As measured, Cu2CsI3 (Cmcm) has a = 10.548, b = 13.172, c = 6.097 Å (diffraction, on the paper's own axes).
Task: estimate the vdW-DF-cx result for orthorhombic Cu2CsI3 (space group Cmcm).
Answer: unit cell dimension a 10.011 Å, b-axis length 13.020 Å and cell length c 6.159 Å

Task: estimate the HSEsol result for Tl2TeI6 (space group P21/c).
Answer: E_form -0.4 eV/atom

Measurements on YTaO4 (P2/c) find b = 5.445 Å (powder, synchrotron X-ray diffraction, on the paper's own axes).
Task: estimate the r2SCAN result for M'-yttrium tantalate.
Answer: b-axis length 5.463 Å, cell length c 5.304 Å and β 96.50 degrees

Experiment gives ZnCr2O4 (Fd-3m) a formation enthalpy of -1554 kJ/mol (298 K).
Task: estimate the RPBE result for cubic zinc chromite (space group Fd-3m).
Answer: E_form -1.7 eV/atom

Q: What does r2SCAN give for tetragonal lead monoxide (space group P4/nmm) (structure relaxed with r2SCAN+D4)?
A: The electronic dielectric constant is 5.86.

Q: What does PBE0 give for monoclinic Li2SO4·H2O (space group P2_1) (single point on the r2SCAN geometry)?
A: The computed bandgap energy is 8.5 eV.

Measurements on ZnAl2O4 (Fd-3m) find a C44 of 139 GPa (spinel, single crystal, 298 K, Brillouin scattering).
Q: What does LDA give for zinc aluminate spinel (space group Fd-3m)?
A: The C33 is 314 GPa, the C44 is 147 GPa and the C66 is 147 GPa.

Task: estimate the rVV10 result for W5B21 (space group P63/m).
Answer: orientation-averaged shear modulus G 240 GPa, Young's modulus of a randomly oriented polycrystal 560 GPa and aggregate Poisson's ratio 0.165